First-principles data

Within RPBE, Fe5Co3Pt2 (R-3m) is found to have a net spin moment of 2.09 μB/atom.
EuZrS3 (Pnma) was studied in PBE+U, where its net spin moment equals 1.40 μB/atom.
SrLaFe2O6 (P4/mmm) (ferromagnetically ordered) was studied in WC, where its net spin moment equals 0.64 μB/atom.
Co3Pt2Ni3 (Pm) (+4.5% [010] uniaxial strain) was studied in GGA-PBE, where its net spin moment equals 0.99 μB/atom.
Within PBE+U, AgV3O8 (P2_1/m) is found to have a net spin moment of 0.00 μB/atom.
BaAgNi2F7 (Imma) was studied in PBE+U, where its net spin moment equals 0.00 μB/atom.
Fe3Co2Mn (P-3m1) (+1.5% biaxial strain parallel to (0001)) was studied in LAK, where its net spin moment equals 2.50 μB/atom.
Within LDA (VWN), ordered ReS1.5Se0.5 (P3m1) is found to have a net spin moment of 0.00 μB/atom.
Within GGA-PBE, cobalt aluminide (C2/m) (+2% biaxial strain parallel to (010)) is found to have a net spin moment of 0.15 μB/atom.
Hf2TiVO8 (P2/m) was studied in GGA-PBE, where its net spin moment equals 0.08 μB/atom.
A-site-ordered perovskite BaLaCo2O6 (under +3% shear between [001] and [110]) was studied in GGA-PBE (remark: doubtful), where its net spin moment equals 0.44 μB/atom. In experiments on unstrained Ba0.5La0.5CoO3 (P4/mmm), the saturation moment per atom is 0.4 μB (5 K, SQUID magnetometry).
Within GGA-PBE, MnZnTe2 (P-6m2) is found to have a net spin moment of 1.24 μB/atom.
Within GGA-PBEsol, Fe2CoNi3B6 (Amm2) is found to have a net spin moment of 0.19 μB/atom.
CuAu-I-type MnPd was studied in GGA-PBE (remark: not the ground state), where its net spin moment equals 2.22 μB/atom.
Within vdW-DF-cx, CrNbCSi (R3m) (-1.6% biaxial strain parallel to (0001)) is found to have a net spin moment of 0.06 μB/atom.
CoPd (R-3m) was studied in GGA-PBE, where its net spin moment equals 1.11 μB/atom. In the lab, CoPd (phase not stated) shows a saturation moment per atom of 1.16 μB.
Within r²SCAN, SrV3O7 (Pmmn) is found to have a net spin moment of 0.27 μB/atom.
Within DFT-LDA, TiV3O8 (P2/m) (at 15 GPa) is found to have a net spin moment of 0.22 μB/atom.
Within DFT-LDA, WVS4 (P-6m2) is found to have a net spin moment of 0.00 μB/atom.
Within PBE+U, Ag2ZnMn3O8 (R-3m) is found to have a net spin moment of 0.64 μB/atom.
Within r²SCAN, MnGa4O7 (Cmcm) is found to have a net spin moment of 0.42 μB/atom.
Within DFT-LDA, WReTe4 (P-6m2) is found to have a net spin moment of 0.01 μB/atom.
CrTiZrN3 (P3m1) was studied in RPBE, where its net spin moment equals 0.36 μB/atom.
Within GGA-PBE, HfZrTi2Cr8 (P3m1) (on the lattice of HfZrTi2W8) (remark: doubtful) is found to have a net spin moment of 0.05 μB/atom.
FePt2 (I4/mmm) was studied in GGA-PBE, where its net spin moment equals 1.20 μB/atom.
Within r²SCAN, FeCoMn2B4 (Pm) is found to have a net spin moment of 0.68 μB/atom.
Within r²SCAN, RuCo3Ni (R3m) (in the FeCo3Ni lattice) is found to have a net spin moment of 1.25 μB/atom.
Within GGA-PBE, Li2MnFeO4 (P2) (-1.5% biaxial strain parallel to (001)) is found to have a net spin moment of 0.00 μB/atom.
TiCo2Ag (P4/mmm) was studied in GGA-PBE, where its net spin moment equals 0.21 μB/atom.
Pb2RuTaO6 (P4/mmm) (+2% strain along the [001] axis, no transverse cell relaxation) was studied in DFT-LDA, where its net spin moment equals 0.08 μB/atom.
Within rev-vdW-DF2, Mn2AsCl (P4mm) (biaxially strained by +2.4% in the (001) plane, cell otherwise fixed) is found to have a net spin moment of 0.00 μB/atom.
Fe3SO6 (R3) (under 10 GPa) was studied in HSEsol, where its net spin moment equals 0.40 μB/atom.